Calculated properties

tetragonal AsMnPd2 (No. 139) | r²SCAN | calculated E_g: 0.0 eV
tetragonal AlLiS4Zn2 (No. 121) | r²SCAN, static, by perturbation theory | zero-frequency second-order non-linear optical coefficient d of the powder: 5.36 pm/V | maximum static SHG coefficient for parallel polarizations: 7.33 pm/V
orthorhombic ClOV (No. 59) | r²SCAN+rVV10 | largest local moment: 1.48 Bohr magnetons | J_s: 0.00 T | energy of the lowest non-ferromagnetic order relative to the ferromagnetic state: -19 meV per magnetic atom; vs measured: ordered moment 1.3 μB (for V, roughly, at 2 K, by neutron diffraction, on a powder)
rhombohedral B3H13Mg2 (No. 155) | r²SCAN | calculated E_g: 6.5 eV
alpha-SeSn | a fit to the RPA's screening (on r²SCAN's bands) | range-separation parameter: 1.19 Å⁻¹
cubic Cu4InY (No. 216) | r²SCAN | modulus of rigidity: 57 GPa | Young modulus: 148 GPa
tetragonal CuLi2S4V (No. 111) | r²SCAN+rVV10 | net magnetization: 0.0 μB per atom
tetragonal GaHf2Zn (No. 139) | PBE | density: 11.20 g/cm^3 | energy relative to competing phases: 69 meV per atom | cohesive energy (E_coh): 4.43 eV per atom | density of states at the Fermi energy: 0.73 per eV per atom